Calculated properties

Calculations on monoclinic ordered Zr₀.₅Ti₀.₅Si (P2₁/m, no. 11) with PET-MAD-S 1.6 (machine-learned potential) yield a mean atomic volume of 16 Å³/atom. With vdW-DF-cx, we obtain for tetragonal HfCoNiSi₂ (I-4m2, no. 119) (remark: doubtful) a mean atomic volume of 13 Å³/atom. With GGA-PBEsol, we obtain for trigonal FeCoPt (P3m1, no. 156) a mean atomic volume of 13 Å³/atom. With PET-OMat-S (machine-learned potential), we obtain for VTaC2 (P4/mmm) a mean atomic volume of 10 Å³/atom. With PET-OMat-S (machine-learned potential), we obtain for MgMn6Al3As3 (P-6m2) a mean atomic volume of 14 Å³/atom. With GGA-PBE, we obtain for L12 Cu₃Pt a mean atomic volume of 13 Å³/atom. With GGA-PBEsol, we obtain for cubic Ag₂O a mean atomic volume of 17 Å³/atom. As measured, Ag2O (Pn-3m) has a volume of 17.98 Å³/atom (diffraction). With GGA-PBE, we obtain for orthorhombic AuCuSn₂ (Pnnm, no. 58) a mean atomic volume of 22 Å³/atom.